DFT results

1. monoclinic BiLaLu2O6 [Pm]: SCAN (remark: doubtful: it includes the strain energy of another functional's geometry) formation energy from the elements -3.10 eV atom⁻¹
2. hexagonal Co3GeSi2Ti3 [P-6], +1.2% uniaxial strain along [1-100]: PET-OMat-S (machine-learned potential) V/N 13.3 Å^3/atom
3. wurtzite SZn, +3% uniaxial strain along [1-100], other dimensions held: LDA conduction-band effective mass 0.17 m_e; vs experimental value: unstrained SZn (P63mc): electron mass = 0.28 m_e (experimental value quoted from Madelung's 1992 compilation)
4. monoclinic GePt2Ru2Si3 [Pm]: PBEsol V/N 14.5 Å^3/atom
5. trigonal AlAs4BGa2 [P3m1], -4.5% uniaxial strain along [1-100], other dimensions held: GFN1-xTB (tight binding) strain energy 17.13 meV/atom, uniaxial stress (+ tensile, − compressive) -6.136 GPa
6. monoclinic Al3N4Sc [Pm]: PBE formation energy from the elements -1.41 eV atom⁻¹
7. SiGe [Ama2], +4.5% shear strain between [001] and [010]: PBE+rVV10L strain energy 9.132 meV/atom, τ 2.963 GPa
8. monoclinic O4SiSn [P21/c], -1.2% biaxial strain in the (001) plane: PET-OMAD-S (machine-learned potential) V/N 9.7 Å^3/atom
9. Pb2CaTa3O9 [P4/mmm]: PBE (remark: doubtful: it includes the strain energy of another functional's geometry) formation energy from the elements -2.36 eV atom⁻¹
10. α-FeLiO4P, +0.5% biaxial strain in the (001) plane: LAK largest on-site spin moment 3.679 μ_B; vs experimental value: unstrained FeLiO4P (olivine, Pnma): ordered moment = 3.93 μB (single crystal, for Fe, 10 K, single-crystal neutron diffraction)
11. orthorhombic CrSi6Zr2 [C222]: PET-OMat-S (machine-learned potential) formation energy from the elements -0.37 eV atom⁻¹
12. monoclinic O8Si3Sn [C2], +1% uniaxial strain along [001]: rigid-ion Morse (force field) V/N 15.0 Å^3/atom
13. tetragonal AlN6Sc4Y [P4mm], +1% biaxial strain in the (001) plane: PBEsol (remark: doubtful: the average over energy may be far from the value at the Fermi level itself, and can even change the other way) DOS within ~0.4 eV of EF 0.035 states/eV per atom
14. cubic BaHf2O6Sr [Fm-3m]: PBE (remark: doubtful: it includes the strain energy of another functional's geometry) formation energy from the elements -3.39 eV atom⁻¹
15. trigonal Al3AuCo [P3m1], +2% uniaxial strain along [0001]: MACE-MPA-0 (machine-learned potential) strain energy 3.754 meV/atom, uniaxial stress (+ tensile, − compressive) 3.791 GPa
16. monoclinic BaClGe2Hf [Cc], +2.4% uniaxial strain along [100], other dimensions held: PBEsol DOS within ~0.2 eV of EF 0.372 states/eV per atom, strain energy 2.423 meV/atom, uniaxial stress (+ tensile, − compressive) 1.460 GPa